Q: What does HSE give for Cu1 In2 Ni2 [P-3m1]?
A: The electronic density of states near the Fermi level (within about 0.2 eV) is 0.407 states/eV per atom.

Q: What does HSE06+D3 give for C2H8CdI2N4Se2 [P21/c]?
A: The calculated bandgap is 4.07 eV.

Q: What does r²SCAN give for Cd1 U1 [P4/mmm]?
A: The net magnetic moment μ is 1.02 μB per atom.

Task: estimate the PET-OMAD-S (machine-learned potential) result for Ba1 Ga6 Pd1 [P4/mmm].
Answer: lowest Γ-point phonon frequency excluding acoustic modes (imaginary reported as negative) 55.65 cm⁻¹

Q: What does PET-OMAD-S (machine-learned potential) give for Co1 Y1 [Cmcm] (-2% uniaxial strain along [100])?
A: The energy difference ΔE with respect to the unstrained lattice is 1.091 meV atom⁻¹ and the σ (uniaxial, tension positive) is -0.700 GPa.

Task: estimate the v2-sregTM result for Co1 Nb3 [P4/mmm].
Answer: net magnetic moment μ 0.29 μB per atom

Task: estimate the HSE result for Ag3 Hf1 [P4/nmm] (on the lattice of TiAg3).
Answer: calculated bandgap 0.00 eV

Task: estimate the GGA-PBEsol result for Au2 Nb3 [I4/mmm] (-0.5% biaxial strain in the (001) plane).
Answer: V/N 17.2 Å³/atom
When unstrained Au2 Nb3 (I4/mmm) is measured, the volume is 17.34 Å³/atom (diffraction).

Q: What does PBEsol+DMFT give for trilayer nickelate La438 (at 8 GPa)?
A: The largest lasting magnetic moment of any d shell in the paramagnetic regime is 0.470 Bohr magnetons, the largest equal-time local magnetic moment of any d shell is 1.053 Bohr magnetons and the quasi-particle mass in units of the bare band mass is 3.274.

Task: estimate the revTPSS result for Ca1 Cl6 Cs1 Sb1 [P312] (+1% biaxial strain in the (0001) plane).
Answer: photon energy at which the absorption coefficient reaches 10 μm⁻¹ 3.716 eV, reflectivity R(λ = 589 nm) 9.570 %, refractive index at 589 nm 1.896, 589 nm extinction coefficient 0.000, refractive index at 193 nm 0.432 and 193 nm extinction coefficient 0.494

Q: What does r²SCAN give for CuAu-type NbIr (+1% uniaxial strain along [001])?
A: The electronic density of states near the Fermi level (within about 0.2 eV) is 0.796 states/eV per atom, the avg. Fermi velocity v_F is 6.383 10⁵ m/s and the σ (uniaxial, tension positive) is 3.405 GPa.

Task: estimate the HSE result for Co3 Fe1 Si2 [Cm] (Cm order with 38% unlike pairs) (remark: doubtful: it includes the strain energy of another functional's geometry).
Answer: energy per atom referenced to the C2/m-ordered phase with 47% unlike pairs 89.96 meV atom⁻¹

Task: estimate the r²SCAN result for cesium hexachlorocerate(IV) (Cs2CeCl6) [P-3m1].
Answer: single-crystal elastic constant C33 23.30 GPa, single-crystal elastic constant C44 6.20 GPa, Poisson's ratio (Hill) 0.287, longitudinal wave velocity of the polycrystalline aggregate 2.682 km/s, v_t (polycrystal) 1.466 km/s and Θ_D (elastic) 151.7 K

Q: What does GGA-PBEsol give for ordered In0.2Ga0.8P0.4As0.6 [Imm2]?
A: The ΔE_f is -0.30 eV per atom.

Task: estimate the TASK result for a sheet of WReSeS3 (+1% uniaxial strain along a shortest lattice vector).
Answer: calculated bandgap 0.00 eV

Task: estimate the HSE12 result for Nb1 Ru2 Zn1 [Fm-3m].
Answer: calculated bandgap 0.00 eV

Q: What does TPSS give for Sr2ZnF6 [I4/mmm]?
A: The hole effective mass (harmonic mean over directions) is 1.229 m_0.

Q: What does RPA@r²SCAN give for In2 Ta1 Zn1 [P4/mmm]?
A: The ΔE_f is 0.19 eV per atom.

Q: What does r²SCAN+D3(BJ) give for niobium(V) oxide (Nb2O5) [P-1] (remark: doubtful)?
A: The electron band mass is 1.56 m_0.
When Nb2O5 (α) is measured, the electron mass is 4 m_e (oxygen-deficient, n-type, Seebeck effect).

Task: estimate the SevenNet-0 (machine-learned potential) result for Al12 Fe1 Ru3 [Amm2] (-0.75% biaxial strain in the (001) plane).
Answer: V/N 16.5 Å³/atom

Q: What does GGA-PBEsol give for Ga3 Pd1 Sr2 [P63/mmc]?
A: The V/N is 21.2 Å³/atom.

Q: What does optB86b-vdW give for C12H6Se6 [C2/c]?
A: The electron band mass is 2.26 m_0.

Q: What does TASK give for In3GaP4 [R-3m] (at 6 GPa) (remark: doubtful)?
A: The electronic density of states near the Fermi level (within about 0.2 eV) is 0.402 states/eV per atom.

Task: estimate the r²SCAN+SOC result for C1 Mo2 N4 Ta3 [P3m1].
Answer: ΔE_f -0.88 eV per atom

Q: What does optPBE-vdW give for Cr2TaNbC4 [Imma] (Imma order with 46% unlike pairs)?
A: The electronic density of states near the Fermi level (within about 0.4 eV) is 0.559 states/eV per atom, the near-E_F spin polarization is 29.44 % and the largest single-site spin moment (m_max) is 1.797 Bohr magnetons.

Q: What does r²SCAN give for cotunnite-type calcium fluoride?
A: The Θ_D (elastic) is 464.5 K.
Measurements on CaF2 (fluorite, Fm-3m) find a Debye temperature of 479 K (calorimetric).

Q: What does DFT-LDA give for Ir1 S5 Sb3 Se3 [Cm]?
A: The electronic density of states near the Fermi level (within about 0.4 eV) is 0.407 states/eV per atom.

Task: estimate the DFT-LDA result for Ag1 Au1 Cu1 In1 [I-4m2] (at 6 GPa).
Answer: V/N 15.4 Å³/atom

Q: What does r²SCAN give for Ca1 Ni1 Si2 [P63/mmc] (+1% uniaxial strain along [0001])?
A: The electronic density of states near the Fermi level (within about 0.2 eV) is 0.293 states/eV per atom, the energy difference ΔE with respect to the unstrained lattice is 0.570 meV atom⁻¹ and the σ (uniaxial, tension positive) is 1.039 GPa.

Task: estimate the r²SCAN+SOC result for Br5 Cs2 In1 [P4/mmm] (remark: doubtful).
Answer: hole effective mass (harmonic mean over directions) 1.292 m_0

Task: estimate the DFT-LDA result for Pb2 S3 Sn1 [Pmmn].
Answer: ΔE_f -0.58 eV per atom

Task: estimate the evGW0@r²SCAN result for orpiment (As2S3) [P21/c] (-3.6% uniaxial strain along [001]).
Answer: calculated smallest direct gap 3.216 eV
When unstrained As2S3 (phase not stated) is measured, the smallest direct gap is 2.9 eV (single crystal, 10 K, strong direct-transition edge, optical absorption).